Crystal; Symmetry; System; Method; Bulk modulus B [GPa]; lab value
zinc blende indium phosphide; F-43m; at 8 GPa; PBEsol; 102; InP (F-43m) at ambient pressure: bulk modulus = 72.5 GPa
rhombohedral Pb3CdTe4; R-3m; -; PBEsol; 48; -
tetragonal MoRhAl2; P4/mmm; -; r²SCAN; 194; -
scheelite SrWO4; I41/a; -; PBEsol; 72; bulk modulus = 63 GPa (scheelite, powder, ADXRD in diamond-anvil cell)
rock-salt KCl; Fm-3m; -; LDA; 24; bulk modulus = 18.4 GPa
tetragonal Ti2CuAl; I4/mmm; -; MACE-MPA-0 (machine-learned potential); 107; -
rock salt scandium arsenide; Fm-3m; -; PBEsol; 93; -
hexagonal HfMoN2; P-6m2; -; PBEsol; 312; -
Ag2Ga3; P-3m1; -; PET-OMat-S (machine-learned potential); 65; -
cubic ordered YZn0.5Hg0.5; Fm-3m; -; PBEsol; 71; -
rhombohedral Ti2NbB6; R-3m; -; PBE; 267; -
rhombohedral TaTi2B6; R-3m; -; PBE; 273; -
tetragonal NbMo2; I4/mmm; -; r²SCAN; 240; -
tetragonal Ga3P2As; I-4m2; -; PBEsol; 79; -
vacancy-ordered double perovskite rubidium hexabromostannate; Fm-3m; -; PBEsol; 13; bulk modulus = 13.3 GPa (Brillouin scattering / ultrasonics)
HfSe2; P21/c; -; PBEsol; 58; -